In experiments on ZrSSe (P-3m1), the band gap is 1.46 eV (single crystal, n-type, approximate). HSE predicts that ZrSSe (Pnma) has a calculated band gap of 1.5 eV.

TM gives HfPtS3Se (Cm) a calculated band gap of 0.4 eV.

WC predicts that HfNiBi (F-43m) has a calculated band gap of 0.0 eV.

Experimentally, SiC (6H, P63mc) has a band gap of 3.0 eV (UV-Vis-NIR transmission). MS1 gives SiC (Amm2) a calculated band gap of 0.0 eV.

rev-vdW-DF2 gives ordered SrRu2GeAs0.5P0.5 (Amm2) (biaxially strained by -1% in the (100) plane) a calculated band gap of 0.0 eV.

Measurements on unstrained WMoS4 (alloy, P63/mmc) find a band gap of 1.4 eV (photoluminescence at ambient conditions). HSE06+D3(BJ) predicts that WMoS4 (P-6m2) (+4.5% biaxial strain in the (0001) plane, other dimensions held) has a calculated band gap of 0.5 eV.

In the lab, SiSe2 (phase not stated) shows a band gap of 2.4 eV. HSE gives SiSe2 (C2221) a calculated band gap of 2.9 eV.

r²SCAN gives WMo2S5Te (P3m1) (remark: doubtful: the gap is so narrow that the bands may be crossed or inverted) a calculated band gap of 0.0 eV.